PBE+D3(BJ) predicts that antimony triselenide (Sb2Se3) (space group Pnma) has a harmonic average of the effective mass of holes over crystal directions of 0.422 mₑ.
DFT-LDA gives an isolated sheet of titanium oxybromide (TiOBr) (space group Pmmn) (1-layer slab) a density of states within about 0.2 eV of the Fermi energy of 0.499 states/eV per atom.
GGA-PBEsol predicts that the (001) surface of FeCoSi4 (space group C2/m) (12.9 Å film) (remark: doubtful) has a vacuum work function of 4.78 eV.
AM05 predicts that TaW (space group Cmmm) has a density of states within about 0.2 eV of the Fermi energy of 0.762 states/eV per atom and an avg. Fermi velocity vF of 6.280 10⁵ m/s.
GGA-PBE gives Ga_Si in zinc silicon nitride (ZnSiN2) (space group R3m) ((0001) biaxial strain ε∥ = -1.6% (ordered-cell indexing), 1 of 7 sublattice sites) a substitutional energy of 0.96 eV.
GGA-PBE predicts that rock-salt ScS (space group Fm-3m) has a density of states within about 0.4 eV of the Fermi energy of 0.565 states/eV per atom.
DFT-LDA predicts that the (100) face of AgYTe2 (space group P-421m) (d_slab = 6.9 Å) has an EA of 4.06 eV.
SevenNet-0 (machine-learned potential) gives NbTaAgLiO6 (space group C2) a polycrystalline shear modulus in the Voigt-Reuss-Hill approximation of 17.69 GPa, an E_Hill of 49.13 GPa, a highest Γ-point phonon frequency of the simulation cell of 734.0 cm-1, a Voigt-Reuss-Hill Poisson ratio ν_VRH of 0.389, a longitudinal sound velocity vl (polycrystalline) of 4.062 km/s and a transverse sound velocity vt of the polycrystalline aggregate of 1.732 km/s.
MS2 gives hafnium disulphide (HfS2) (space group P63/mmc) (remark: doubtful: so small a gap may close between the k-points) a calculated energy band gap of 0.03 eV. Experiment gives HfS2 (phase not stated) a band gap of 1.96 eV (single crystal, 298 K, indirect, E perpendicular to c, optical transmission).
DFT-LDA predicts that the (100) face of MoTiSi2 (space group Imm2) (d_slab = 4.6 Å) has a vacuum work function of 4.18 eV.
GGA-PBE gives the (100) face of ordered W0.5Mo0.5N (space group Imm2) (d_slab = 7.1 Å) (remark: doubtful: it includes the strain energy of another functional's geometry) a surface energy γ of 1.92 J m-2.
GGA-PBE gives Na4Br3F (space group Pm-3m) (remark: doubtful: the cell and its end members may not have kept one structure) a ΔH_mix relative to NaF (Fm-3m) and NaBr (Fm-3m) of 118.5 meV/atom.
PET-MAD-S 1.6 (machine-learned potential) gives B2 potassium iodide an average volume per atom of 39.3 Å3/atom. In the lab, KI (Fm-3m) shows a volume of 43.78 Å³/atom (diffraction).
MACE-MPA-0 (machine-learned potential) predicts that In_Sn in SnSi2O6 (space group C2) (1 of 4 replaced) has a substitutional energy of 1.58 eV.
PBE+D3(BJ) predicts that the (100) face of K4OI2 (space group I4/mmm) (d_slab = 10.7 Å) has a VBM depth below vacuum of 2.72 eV.
MACE-MPA-0 (machine-learned potential) gives neutral Si_Ge (site 1 of 2) in ordered Ge0.5Sn0.25Si0.25O2 (space group P1) (vs. pure elements, 36 atoms/cell) a defect formation energy of -3.44 eV.
GGA-PBE predicts that the (11-20) face of dicalcium nitride (Ca2N) (space group R-3m) (d_slab = 5.4 Å) has a vacuum work function of 2.42 eV. In experiments on Ca2N (R-3m), the work function is 2.6 eV (photoemission).
LDA+U gives the (100) surface of BiCuSeO (space group P4/nmm) (9.7 Å film) (remark: doubtful: it includes the strain energy of another functional's geometry) a surface energy γ of 0.90 J m-2.
GGA-PBEsol predicts that neutral Hf_Ta in TaHfCN (space group R3m) (28-site supercell) has a density of states within about 0.4 eV of the Fermi energy of 0.272 states/eV per atom.
r²SCAN+rVV10 predicts that Hf2ZrSTe5 (space group Cm) has a density of states within about 0.4 eV of the Fermi energy of 0.204 states/eV per atom.
LDA+U predicts that an isolated sheet of alpha-vanadium(V) oxide (2 ML) has an EA of 6.71 eV. In the lab, V2O5 (Pmmn) shows an electron affinity of 6.46 eV.
GGA-PBEsol predicts that neutral V_Cd (site 4 of 4) in ZnCd2Se2Te (space group Cm) (36-site supercell) has a mean outward relaxation of the nearest neighbours around the defect of -0.253 angstrom and a max. displacement of host atoms of 0.316 angstrom.
MACE-MPA-0 (machine-learned potential) predicts that the (100) face of Hf2N2O (space group C2/m) (d_slab = 11.1 Å) has a surface energy γ of 1.54 J m-2.
GGA-PBE gives Si_As (site 2 of 6) in GaIn2As3 (space group P3m1) (1 of 18 replaced) (remark: doubtful: it includes the strain energy of another functional's geometry) a substitutional energy of 1.48 eV.
r2SCAN meta-GGA predicts that Zn_Pt (site 1 of 2) in Ni5Pt4Fe3 (space group Pmmm) (Zn doping level: 12.5%) has a unit-cell edge length a of 3.662 angstrom, a b-axis length of 3.692 angstrom, a unit-cell parameter c of 11.18 angstrom, a mean dopant–neighbour distance over the 12 closest atoms of 2.614 angstrom and a relative change in volume per atom of -0.845 %.
HSEsol gives an isolated sheet of CrBr2Cl a magnetic moment per atom of 0.75 μB per atom.
GGA-PBE gives the (100) face of HfCo2Si2 (space group I4/mmm) (d_slab = 7.4 Å) a vacuum work function of 4.32 eV.
MACE-MPA-0 (machine-learned potential) gives neutral V_O in Sn2Rb2O3 (space group R-3m) (vs. pure elements, 28 atoms/cell) a defect formation energy of 3.97 eV.
DFT-LDA predicts that a neutral Zn-on-Ge antisite in chalcopyrite ZnGeP2 (space group I-42d) (32-atom cell, from the pure elements) (remark: doubtful: it includes the strain energy of another functional's geometry) has a defect formation energy of 1.02 eV.
r²SCAN+D3(BJ) predicts that PtHfS2Se2 (space group Pm) has an average volume per atom of 21.8 Å3/atom.
HSE06@PBE gives neutral S_Se in ordered Cd0.5Zn0.5S0.5Se0.5 (space group Pmc21) (32-site supercell) a calculated largest energy gap near the Fermi level of 2.004 eV and a calculated ε(lowest unoccupied) − ε(highest occupied) of 2.004 eV. Measurements on Cd0.5Zn0.5S0.5Se0.5 (wurtzite, P63mc) find a band gap of 2.43 eV (film, 300 K, optical transmission).
GGA-PBE predicts that ordered Sc0.5In0.5N (space group P2/m) has a calculated energy band gap of 1.61 eV.